formula  symmetry  system  measured  theory  remark  result
GeHfO4  P-4m2  at 8 GPa  -  PBE  -  mean electron mass 0.26 m_e
AuCrTe2  P-3m1  -  -  PET-OMat-S (machine-learned potential)  -  lowest optical phonon at the zone centre (negative if imaginary) 32.63 cm⁻¹
Ge3Pb2Si7  Cm  -  -  r²SCAN  -  energy of formation 0.2 eV/atom
CdMn3Te4  R3m  +0.8% biaxial strain in the (0001) plane  -  PBE  -  volume 34 Å³/atom
sphalerite (SZn)  -  +2.4% biaxial strain in the (001) plane, other dimensions held  unstrained SZn (zincblende, F-43m): band gap 3.54 eV (300 K, direct)  PBE  -  theoretical band gap 1.8 eV
CdI2-type HfSe2  -  -  band gap 1.1 eV  WC  -  theoretical band gap 0.2 eV
rhombohedral O3PbZr  R3m  -  -  r²SCAN  -  energy of formation -2.8 eV/atom
In2SeTe  R3m  -4.5% biaxial strain in the (0001) plane  -  PBE+D3(BJ)  without LO-TO splitting  top optical phonon 224 cm-1
HfNi2Si4Ti  Pm  -  -  PBE  -  shortest distance from Hf to its first shell of neighbours 2.680 Å; longest distance from Hf to its first shell of neighbours 3.074 Å
GeSiC2  R3m  -0.5% biaxial strain in the (11-20) plane  -  PBEsol  -  strain normal to the (11-20) plane 0.172 %
orthorhombic AsCu3S4  -  -0.75% biaxial strain in the (001) plane  AsCu3S4 (Pmn21): a = 7.413, b = 6.44, c = 6.158 Å (diffraction, on the paper's own axes); unstrained AsCu3S4 (enargite, Pmn21): density 4.45 g/cm³ (natural mineral)  PBEsol  -  lattice constant a 7.278 Å; lattice constant b 6.315 Å; lattice constant c 6.115 Å; density 4.653 g/cm³; mean distance to the nearest neighbour 2.241 Å; shortest distance from Cu to its first shell of neighbours 2.237 Å
O6Pb2SnTi  Amm2  -  -  optB86b-vdW  -  theoretical band gap 2.3 eV
GeSiSn2  Cm  +0.8% uniaxial strain along [100]  -  PBE  -  density of states within about 0.4 eV of the Fermi level 0.073 states/eV per atom; energy relative to the unstrained cell 0.421 meV/atom; uniaxial stress, positive in tension 0.681 GPa
GeO7Sc2Si  Cm  -  -  PBEsol  -  lowest optical phonon at the zone centre (negative if imaginary) 109.3 cm⁻¹; mean electronic relative permittivity 3.734; long-wavelength refractive index (mean over directions) 1.932
LuS  P63mc  -  -  PBE  -  density of states within about 0.2 eV of the Fermi level 1.495 states/eV per atom; mean Fermi velocity 1.985 10⁵ m/s
AlAsGaSb  P3m1  -1% uniaxial strain along [1-100]  -  PBE  -  energy relative to the unstrained cell 0.571 meV/atom; uniaxial stress, positive in tension -0.776 GPa
Sb2Te3  R-3m  -0.5% biaxial strain in the (0001) plane  -  PBE+D3(BJ)  -  energy relative to the unstrained cell 0.365 meV/atom; mean in-plane stress, positive in tension -0.367 GPa
VN  P63/mmc  -  VN (Fm-3m): density 6.13 g/cm³ (298 K)  PBE  -  density 6.215 g/cm³; mean distance to the nearest neighbour 2.068 Å; lattice constant a 2.750 Å; lattice constant c 5.298 Å; mean distance from the V site to its 6 nearest neighbours 2.068 Å
HfMgO3  P4mm  -  -  SevenNet-0 (machine-learned potential)  without LO-TO splitting  top optical phonon 629 cm-1
Cl6MnSn  R3  +2% biaxial strain in the (0001) plane  -  rev-vdW-DF2  doubtful  hole mass (harmonic mean over directions) 5.091 m_e
zinc-blende BeSe  F-43m  -  bulk modulus 92.2 GPa  LDA  -  bulk modulus 84 GPa
Ba2O6PbSn  Fm-3m  -  -  r²SCAN  -  energy of formation -2.2 eV/atom
AlGa5N6  P3m1  -  -  PET-OMAD-S (machine-learned potential)  -  energy of formation -0.8 eV/atom
zinc-blende GeSi  -  -  -  r²SCAN  -  theoretical smallest direct gap 2.084 eV
Ga2Al2As3Sb  Pm  on the lattice of Ga2Al2P3Sb  -  HSE06  -  theoretical smallest direct gap 1.363 eV
BiS3Sb  -  sheet  -  rSCAN  doubtful  ionization energy 6.4 eV
F4MnNi  Cmmm  -  -  PBE  not the ground state  net moment 1.2 μB/atom
AlN2Y  P4/mmm  on the lattice of ScAlN2  -  PET-MAD-S 1.6+D3(BJ) (machine-learned potential)  without LO-TO splitting  top optical phonon 830 cm-1
Ba3Fe2O8Ti  Ama2  -  -  PBE+U  -  lattice constant a 14.26 Å; lattice constant b 9.989 Å; lattice constant c 5.790 Å
2H-NbS2  P63/mmc  at 2 GPa  NbS2 (3-layer polytype, R3m) at ambient pressure: highest zone-centre phonon 450 cm⁻¹ (Raman spectroscopy)  GFN1-xTB (tight binding)  without LO-TO splitting  top optical phonon 356 cm-1
SnTe2  Fd-3m  -  -  PBEsol  -  volume 30 Å³/atom
GePt2SiTi2  P-4m2  +1.5% biaxial strain in the (001) plane  -  PBEsol  doubtful  static permittivity 24